At the r2SCAN+rVV10 level, gamma-glycine (C2H5O2N) shows a volume of 7 Å³/atom. In the lab, it shows a volume of 7.80 Å³/atom (173 K, diffraction).
According to r²SCAN, Ir4Sb9As3 in R3 has a volume of 24 Å³/atom.
According to r²SCAN, the Li-Y-Pt compound LiYPt2 in Fm-3m has a volume of 18 Å³/atom.
According to r2SCAN+rVV10, (OF2)(PF5) in P1 has a volume of 13 Å³/atom.
According to r²SCAN, YTh4N5 (yttrium thorium nitride) in R-3m has a volume of 17 Å³/atom.
At the B3LYP level, Li5Al3B2Te10 in I-4 shows a volume of 28 Å³/atom.
At the r²SCAN level, YAuC in C2/m shows a volume of 19 Å³/atom.
At the r²SCAN level, Li3Ti4O8 (lithium titanium oxide) in Pmm2 shows a volume of 9 Å³/atom.
According to r2SCAN+rVV10, MgHgSn2P4 (magnesium mercury tin phosphide) in I-4 has a volume of 25 Å³/atom.
According to r²SCAN, the Fe-Ni-Rh compound Fe8NiRh3 in P4/mmm has a volume of 13 Å³/atom.
According to r²SCAN, Zr3Al2SiN in Fd-3m has a volume of 16 Å³/atom.
At the r²SCAN level, BeGaNS in P3m1 shows a volume of 13 Å³/atom.
According to r²SCAN, the Cd-In compound CdIn in I4_1md has a volume of 25 Å³/atom.
According to r2SCANh, Ra4Ba2Hf5TiO18 in C2/m has a volume of 14 Å³/atom.
According to r2SCANh, CdGaAlSiAs4 in I-4 has a volume of 23 Å³/atom.
At the r2SCAN+rVV10 level, HgBeTe2 in Pna21 shows a volume of 28 Å³/atom.
According to r²SCAN, LaCoTeO6 in P312 has a volume of 13 Å³/atom.
According to r2SCAN+U, ZnMn3O4 (zinc manganese oxide) in I-42m has a volume of 13 Å³/atom.
At the r²SCAN level, the V-Ru-Rh-Ir compound VRu2Rh8Ir in I4/mmm shows a volume of 14 Å³/atom.
At the r²SCAN level, the Li-Hf-Pd-Ag compound Li2HfPd2Ag in P4/mmm shows a volume of 16 Å³/atom.
According to r²SCAN, TiVW2C4 (titanium vanadium tungsten carbide) in P-3m1 has a volume of 10 Å³/atom.
At the r²SCAN level, the Fe-Pt-Be compound FePt3Be2 in P4/mmm shows a volume of 12 Å³/atom.
According to r2SCAN+rVV10, PtHf2Se2 (platinum hafnium selenide) in I4/mmm has a volume of 20 Å³/atom.
According to r2SCAN+U, Zr2W2O7 (zirconium tungsten oxide) in Fd-3m has a volume of 12 Å³/atom.
At the r2SCAN+rVV10 level, the Au-Sn compound AuSn2 in P-3m1 shows a volume of 24 Å³/atom. Measurements on AuSn2 (Pbca) find a volume of 23.72 Å³/atom (diffraction).
At the r²SCAN level, ZnHfF6 (zinc hafnium fluoride) in R-3 shows a volume of 15 Å³/atom.
At the HSE level, scheelite-type ZrSiO4 shows a volume of 10 Å³/atom. When it is measured, the volume is 9.81 Å³/atom (diffraction).
According to HSE, NiPdO2 (nickel palladium oxide) in Pmmm has a volume of 11 Å³/atom.
At the HSE level, zinc-blende AlP shows a volume of 21 Å³/atom.
According to r²SCAN, Zn2Mn2GeO8 in C2/m has a volume of 10 Å³/atom.
At the r2SCAN+rVV10 level, SrGe5(P2Se6)3 in Pc shows a volume of 26 Å³/atom.
At the r2SCAN+rVV10 level, CuMn2P2N5 in Cmc2_1 shows a volume of 10 Å³/atom.